Within r2SCAN+rVV10, C4H6O6Zn (P21/c) is found to have a volume of 9 Å³ per atom. In experiments on C4H6O6Zn (P21/c), the volume is 9.06 Å³/atom (298 K, diffraction).
La3Pd3Te4 (I-43d) was studied in r2SCAN+rVV10, where its volume equals 25 Å³ per atom.